Computed values

| Crystal | Symmetry | Theory | Volume [Å³ per atom] | measured |
|---|---|---|---|---|
| ordered IrAl0.5Ga0.5 | P4/mmm | PET-OMAD-S (machine-learned potential) | 13.5 | - |
| B2Al2P3Sb | Amm2 | PET-OMAD-S+D3(BJ) (machine-learned potential) | 16.7 | - |
| AgPb | Pm-3m | EAM (force field) | 23.1 | - |
| Mg2SiGeAs4 | I-4 | SevenNet-0 (machine-learned potential) | 24.8 | - |
| InTe | I4/mcm | GGA-PBE | 33.6 | InTe (Fm-3m): volume 29.22 Å³/atom (diffraction) |
| zinc-blende CdSe | F-43m | MACE-MPA-0 (machine-learned potential) | 30.3 | CdSe (P63mc): volume 28.05 Å³/atom (diffraction) |
| CsRbH4P2O8 | Pm | r2SCAN+D4 | 13.6 | - |
| MnCo3 | Pm-3m | MEAM (force field) | 11.2 | - |
| Pt2Ge | I4/mmm | GGA-PBE | 17.1 | - |
| Zr3GeSi2N8 | Pm | DFT-LDA | 13.3 | - |
| Ge2BiSb3Te8 | Cm | rev-vdW-DF2 | 31.5 | - |
| TiAl4 | R-3m | r2SCAN meta-GGA | 16.3 | - |